| Formula | Symmetry | System | lab value | Theory | Remark | Result |
|---|---|---|---|---|---|---|
| (11-20)-oriented CuMgAs surface | P3m1 | film thickness 6.2 Å | - | GGA-PBEsol | - | electron affinity 4.61 eV |
| Mg3BN3 | P4/mmm | Ga_B, substituted fraction x = 1/8 | - | r²SCAN+rVV10 | - | substitution energy 3.37 eV |
| PtCo7 | Fm-3m | - | - | GGA-PBEsol | - | bulk modulus 232 GPa |
| (100)-oriented Na2CN2 surface | C2/m | film thickness 9.5 Å | - | GGA-PBEsol | - | surface energy 0.60 J/m² |
| SrMg2Rh | R3m | neutral Rh-on-Mg antisite (site 2 of 2), 32-atom cell | - | r2SCAN meta-GGA | - | mean outward shift of the defect site's first shell of neighbours -0.145 Å; largest shift of a host atom 0.280 Å |
| Y3ScO6 | R-3 | Au substituting for Sc (site 1 of 2), 1 in 4 | - | r2SCAN meta-GGA | - | net spin moment of the cell 2 μB; largest spin moment on one atom 0.897 μB |
| BiBaLi | P4/nmm | - | - | GGA-PBEsol | - | elastic constant C44 15.65 GPa; Poisson's ratio (Hill average) 0.236; longitudinal speed of sound in a polycrystal 2.980 km/s; transverse speed of sound in a polycrystal 1.751 km/s; elastic Debye temperature 183.0 K |
| Zn9Cu3Mg | P-1 | neutral V_Cu (next to 2 Cu and 8 Zn), 26-site supercell | - | GAM | - | density of states within about 0.4 eV of the Fermi level 0.247 states/eV per atom |
| Nb5Si3 | Fmmm | Pd_Si (9-fold site), substituted fraction x = 1/12 | - | SevenNet-0 (machine-learned potential) | - | substitution energy 1.73 eV |
| (100)-oriented Al3AsSb2 surface | I-4m2 | film thickness 4.3 Å | - | r2SCAN meta-GGA | - | surface energy 0.57 J/m² |
| GaTe | R-3m | atomically thin sheet, 2-layer | GaTe (C2/m): band gap = 1.67 eV (nanostructure, 4 layers, room-temperature photoluminescence peak) | r²SCAN+D3(BJ) | - | calculated band gap 1.16 eV |
| Ga6PAs2Sb3 | P1 | Sn substituting for Sb (site 3 of 3), 1 in 6 | - | optB88-vdW | doubtful: it includes the strain energy of another functional's geometry | substitution energy 0.50 eV |
| BaHgAsF | P4/nmm | (100) surface, 4.4 Å film | - | HSE06 hybrid DFT | - | calculated band gap 1.10 eV |
| PdAuAg4 | C2/m | - | - | r2SCAN meta-GGA | - | shortest distance between two atoms 2.826 Å |
| ordered Sn0.5Ge0.5 | P-4m2 | P_Ge (next to 2 Ge and 2 Sn), substituted fraction x = 1/16 | - | GGA-PBEsol | - | density of states within about 0.4 eV of the Fermi level 0.167 states/eV per atom |
| PtSn3S7Te | R3m | Cr_Pt, substituted fraction x = 1/4 | - | r2SCAN meta-GGA | - | substitution energy -0.97 eV |
| AgPd2W | P4/mmm | neutral V_Pd, 32-site supercell | - | GGA-PBEsol | - | density of states within about 0.4 eV of the Fermi level 0.553 states/eV per atom |
| Zn2HgCd3Se6 | Cm | - | - | HSE06 hybrid DFT | - | calculated widest gap near the Fermi level 1.337 eV; calculated gap between filled and empty levels 1.337 eV |
| Pt3RuLa2As4 | P-4m2 | neutral V_As (site 3 of 3), 30-site supercell | - | GGA-PBEsol | - | density of states within about 0.4 eV of the Fermi level 0.552 states/eV per atom |
| chalcopyrite MgGeP2 | - | Se_Mg, substituted fraction x = 1/8 | - | PET-OMat-S+D3(BJ) (machine-learned potential) | - | substitution energy 2.51 eV |
| GaAl3Sb4 | Pm | neutral Ga vacancy, 32-atom cell | - | HSE06 hybrid DFT | - | calculated widest gap near the Fermi level 1.012 eV; calculated gap between filled and empty levels 0.000 eV |
| CaGeO3 perovskite | Pnma | (100) surface, 10.6 Å film | - | DFT-LDA | doubtful: it includes the strain energy of another functional's geometry | surface energy 1.47 J/m² |
| Ta2WMoS8 | Imm2 | P substituting for S (site 3 of 4), 1 in 16 | - | r²SCAN+D3(BJ) | - | substitution energy 2.28 eV |
| K2SrCd2O4 | C2/m | (010) surface, 3.7 Å film | - | r2SCAN meta-GGA | - | surface energy 0.59 J/m² |